{"compound": "germanium carbide (GeC)", "space_group": "No. 166", "method": "PBE+D3", "electron band mass [m₀]": 0.30}
{"compound": "cubic boron nitride", "method": "non-SCC DFTB (tight binding)", "electron band mass [m₀]": 0.53}
{"compound": "zinc-blende BP", "space_group": "F-43m", "system": "+2.4% biaxial strain in the (001) plane, other dimensions held", "method": "WC", "electron band mass [m₀]": 0.30, "lab value": "unstrained BP (zincblende, F-43m): electron mass = 0.67 m_e (300 K)"}
{"compound": "tetragonal perovskite lead(II) titanate", "system": "at 10 GPa", "method": "GLLB-SC", "remark": "doubtful", "electron band mass [m₀]": 0.85}
{"compound": "ceria (ceric oxide)", "system": "+1.5% biaxial strain in the (001) plane", "method": "PBEsol", "remark": "doubtful", "electron band mass [m₀]": 3.28}
{"compound": "MgGeO2", "space_group": "R-3m", "method": "r2SCAN", "electron band mass [m₀]": 0.52}
{"compound": "GaAlSb2", "space_group": "I-42d", "method": "PBEsol", "remark": "doubtful", "electron band mass [m₀]": 0.05}
{"compound": "RbBiS2", "space_group": "No. 166", "method": "revPBE", "electron band mass [m₀]": 0.25}
{"compound": "O3-sodium cobalt oxide", "system": "+1% biaxial strain in the (0001) plane", "method": "mBJ", "electron band mass [m₀]": 1.85}
{"compound": "lithium zinc phosphide (LiZnP)", "space_group": "No. 216", "system": "at 4 GPa", "method": "LDA (VWN)", "electron band mass [m₀]": 0.31}
{"compound": "magnesium thioindate (MgIn2S4)", "space_group": "No. 227", "method": "PBEsol", "electron band mass [m₀]": 0.38}
{"compound": "CaCN2", "space_group": "R-3m", "method": "r2SCAN", "electron band mass [m₀]": 0.60}
{"compound": "ZrSiC2", "space_group": "P3m1", "method": "TPSS", "electron band mass [m₀]": 0.25}
{"compound": "minrecordite CaZnC2O6", "method": "rSCAN", "electron band mass [m₀]": 1.05}
{"compound": "6H-carborundum", "space_group": "No. 186", "system": "+3% uniaxial strain along [0001]", "method": "PBE", "electron band mass [m₀]": 0.67, "lab value": "unstrained SiC (6H, P63mc): electron mass = 0.69 m_e"}
{"compound": "zinc-blende cadmium(II) selenide", "space_group": "No. 216", "method": "WC", "electron band mass [m₀]": 0.04, "lab value": "CdSe (F-43m): electron mass = 0.119 m_e (film, doped, 10.5 nm, 4.2 K, cyclotron resonance)"}
{"compound": "HfSiC2", "space_group": "No. 156", "system": "-2.4% uniaxial strain along [1-100], other dimensions held", "method": "PBE", "electron band mass [m₀]": 0.37}
{"compound": "zinc-blende aluminium arsenide", "space_group": "No. 216", "system": "-0.8% biaxial strain in the (111) plane", "method": "PBEsol", "electron band mass [m₀]": 0.31, "lab value": "unstrained AlAs (F-43m): electron mass = 0.35 m_e (density-of-states, approximate)"}
{"compound": "AlBN2", "space_group": "P3m1", "method": "RPBE", "remark": "doubtful", "electron band mass [m₀]": 0.47}
{"compound": "InBN2", "space_group": "No. 115", "method": "PBE", "electron band mass [m₀]": 0.15}
{"compound": "zinc-blende gallium monophosphide", "system": "at 1.5 GPa", "method": "PBE", "electron band mass [m₀]": 0.32, "lab value": "GaP (F-43m): electron mass = 0.25 m_e (n-type, cyclotron mass, B along [100], pulsed-field cyclotron resonance)"}
{"compound": "c-boron monoarsenide", "system": "-1.5% biaxial strain in the (001) plane", "method": "PBE+D3(BJ)", "electron band mass [m₀]": 0.29}
{"compound": "KLiTe", "space_group": "No. 129", "method": "PBEsol", "electron band mass [m₀]": 0.24}
{"compound": "CsRb2I3", "space_group": "No. 164", "method": "PBEsol", "electron band mass [m₀]": 0.28}